When CsCdAlSe3 (C2221) is calculated with HSE06, the calculated energy band gap is 3.14 eV. When Sr3ZnS4 (R3m) is calculated with r²SCAN+rVV10, the calculated energy band gap is 1.62 eV. We ran r²SCAN on Co2FeGa (Fm-3m) and found that its maximum local magnetic moment is 2.95 Bohr magnetons, its μ_0M_s is 1.32 T and its absolute spin polarisation at the Fermi level is 6 %. Measurements on it find a saturation moment per atom of 1.29 μB (at 4.2 or 5 K). When BaUHg6 (P-6m2) is calculated with PBE, the calculated energy band gap is 0.00 eV. When Cs3IrO5 (I4/mcm) is calculated with r²SCAN, the volume per atom is 23.5 Å³/atom. We ran r²SCAN+U+rVV10 on CoCrI4 (Pc) (remark: the magnetic order is undecided) and found that its net spin moment is 0.17 Bohr magnetons per atom. We ran r²SCAN on Ag2CdGeS4 (I-42m) and found that its crystal density is 4.77 g cm⁻³, its signed distance to the hull of all other phases (positive above) is 15 meV/atom and its atomization energy per atom is 3.25 eV per atom. As measured, Ag2CdGeS4 (orthorhombic, Pmn2_1, Pmn21) has a density of 4.8334 g/cm³ (X-ray density). When Li2ScCu2Al (P3m1) is calculated with PBE, the E_f is -0.25 eV per atom. We ran r²SCAN on Y3Ni2PtAl3 (P-62m) and found that its B0 is 103 GPa. We ran HSE06 on RbFe(CO3)2 (R-3m) and found that its calculated min. direct gap is 2.93 eV and its crystal density is 3.34 g cm⁻³. When Li2VOF4 (Cmcm) is calculated with r²SCAN+U, the volume per atom is 11.2 Å³/atom. We ran r²SCAN+U on CoMoCl6 (C2) and found that its volume per atom is 25.7 Å³/atom. When UBe (Cmcm) is calculated with r²SCAN, the net spin moment is 0.00 Bohr magnetons per atom. When orthorhombic YMnO3 is calculated with r²SCAN+U+rVV10, the maximum local magnetic moment is 3.34 Bohr magnetons, the μ_0M_s is 0.83 T and the energy of the lowest non-ferromagnetic order relative to the ferromagnetic state is 4 meV per magnetic atom. Experimentally, YMnO3 (Pnma) has an ordered moment of 3.89 μB (for Mn, 1.7 K, neutron powder diffraction). Experimentally, YMnO3 (hexagonal, P63cm) has a saturation moment per atom of 0.04 μB (in a saturating field, average per Mn over oxygen-deficient strained film on Al2O3 with coexisting ferromagnetic and antiferromagnetic regions, SQUID magnetometry). We ran r²SCAN on Ni11Ga9 (P4/m) and found that its E_f is -0.34 eV per atom. When Nb(BO3)(TeO3) (Pc) is calculated with HSE06, the volume per atom is 15.4 Å³/atom. When Co3Fe6Ga3O16 (Pm) is calculated with r²SCAN+U, the maximum local magnetic moment is 3.97 Bohr magnetons, the μ_0M_s is 0.32 T and the energy of the lowest non-ferromagnetic order relative to the ferromagnetic state is -149 meV per magnetic atom. When Cu2B2CS2 (I4/m) (no spin) is calculated with PBE, the B0 is 62 GPa. When Cs3CoFeO5 (Ama2) is calculated with r²SCAN+U, the crystal density is 4.44 g cm⁻³ and the signed distance to the hull of all other phases (positive above) is 41 meV/atom. We ran r²SCAN on Sc2Fe3Si (P63/mmc) and found that its crystal density is 5.45 g cm⁻³, its signed distance to the hull of all other phases (positive above) is -46 meV/atom, its atomization energy per atom is 4.89 eV per atom and its DOS at the Fermi level is 0.20 per eV per atom. We ran r²SCAN+rVV10 on Tl2MnO4 (P-3m1) and found that its calculated min. direct gap is 0.59 eV. When Tb2PdCd (Fm-3m) is calculated with PBE, the volume per atom is 24.1 Å³/atom. When filled skutterudite CaFe4P12 is calculated with r²SCAN, the E_f is -0.47 eV per atom. When CsCuFe2S4 (C2) is calculated with r²SCAN, the maximum local magnetic moment is 3.35 Bohr magnetons, the μ_0M_s is 0.00 T and the energy of the lowest non-ferromagnetic order relative to the ferromagnetic state is -515.9 meV per magnetic atom. When SrRhF7 (P21) is calculated with r²SCAN, the E_f is -2.47 eV per atom. When CeNiBi (F-43m) is calculated with r²SCAN, the crystal density is 9.32 g cm⁻³, the signed distance to the hull of all other phases (positive above) is 71 meV/atom, the atomization energy per atom is 4.36 eV per atom and the DOS at the Fermi level is 0.17 per eV per atom. When LuZn3 (Pnma) is calculated with r²SCAN, the E_f is -0.37 eV per atom. When Sr2CuPdO4 (I-42m) is calculated with PBE, the volume per atom is 14.1 Å³/atom. When Li2GdAu4 (I4/mmm) is calculated with r²SCAN, the maximum local magnetic moment is 7.10 Bohr magnetons, the μ_0M_s is 0.67 T, the absolute spin polarisation at the Fermi level is 13 % and the energy of the lowest non-ferromagnetic order relative to the ferromagnetic state is 15 meV per magnetic atom. We ran PBE on ThUIr2Ge4 (Immm) and found that its maximum local magnetic moment is 2.24 Bohr magnetons, its μ_0M_s is 0.00 T, its absolute spin polarisation at the Fermi level is 0.0 % and its energy of the lowest non-ferromagnetic order relative to the ferromagnetic state is -48 meV per magnetic atom. When Na4Fe2O5 (P-1) (double counting: following, kelvin: 600) is calculated with PBEsol+DMFT at 600 K, paramagnetic, the DMFT spectral gap in the paramagnetic state is 3.4 eV, the maximum persistent local magnetic moment along one axis in the paramagnetic state (DMFT) is 4.6 Bohr magnetons and the largest instantaneous local magnetic moment along one axis from DMFT is 4.67 Bohr magnetons. When SrRu2Si2 (I4/mmm) is calculated with PBE, the calculated energy band gap is 0.00 eV.